Zr$_{7}$N$_{8}$ in #225 by r²SCAN → ρ 6.57 g cm⁻³, formation energy with respect to competing phases 22 meV/atom, cohesive energy per atom 7.08 eV atom⁻¹, density of states at the Fermi energy 0.19 per eV per atom
Na$_{3}$BiO$_{4}$ in #13 by r²SCAN+rVV10 → shear elastic modulus 47 GPa, tensile modulus 116 GPa
Ba$_{2}$InO$_{3}$F in #129, atoms: as cut by G₀W₀@r²SCAN → computed G0W0 band gap 4.32 eV [experiment: band gap 4.28 eV (powder, diffuse reflectance)]
τ-boride Zr$_{2}$Ni$_{21}$B$_{6}$ (3 1 1) surface, treated as non-magnetic by r²SCAN → surface energy 2.6 J/m²
Mn$_{5}$Co$_{6}$Al (0 1 0) surface in #65 by RPBE (remark: on the MnCo side of (010), next to Co and Mn) → RPBE energy barrier for dissociative chemisorption of N$_{2}$(g) 0.49 eV, dissociation barrier of adsorbed N$_{2}$ (RPBE) 0.79 eV, DFT-RPBE transition state energy for dissociative chemisorption of N$_{2}$ 0.49 eV, DFT-RPBE energy of side-by-side N$_{2}$ dissociation products -1.89 eV
Mg5CdO6 in C2/m by r²SCAN → ρ 4.59 g cm⁻³, formation energy with respect to competing phases 57 meV/atom, cohesive energy per atom 4.86 eV atom⁻¹
AgZn$_{2}$InTe$_{4}$ in #121, neutral Te vacancy, tellurium-rich environment by r²SCAN+rVV10 → formation energy 2.4 eV
Zr$_{16}$PtAs$_{15}$ in #229 by r²SCAN → ρ 7.08 g cm⁻³, cohesive energy per atom 5.63 eV atom⁻¹, density of states at the Fermi energy 0.448 per eV per atom
Co$_{3}$RuO$_{8}$ in #71 by r²SCAN → shear elastic modulus 130 GPa, tensile modulus 336 GPa
chalcopyrite ZnSiP$_{2}$ (1 1 0) surface by r²SCAN (remark: on (110), next to P and Si) → adsorption energy ΔE$_{ads}$ of H$_{2}$ dissociated into neighboring fragments, calculated with r2SCAN -1.33 eV
CuGe$_{7}$As$_{8}$Te$_{20}$ in #1 by r²SCAN+rVV10 → enthalpy of formation 0.0 eV atom⁻¹
Al$_{2}$GeO$_{5}$ in #63 by HSE → computed direct band gap 6.02 eV
Cu$_{2}$InGaTe$_{2}$Se$_{2}$ in #5 by the study of doping limits (r²SCAN+rVV10, against HSE06's band edges) → n-type doping limit below the conduction band minimum 0.37 eV, p-type doping limit above the VBM -0.30 eV
Mg6CdZnO8 in P4/mmm by r²SCAN → computed electronic band gap 2.1 eV
TiNb$_{4}$C$_{4}$ (0 0 1) surface in #87 by RPBE → E$_{ad}$ of O using RPBE -1.83 eV
SrAg2Bi2 in P4/nmm by r²SCAN+rVV10 → computed electronic band gap 0.0 eV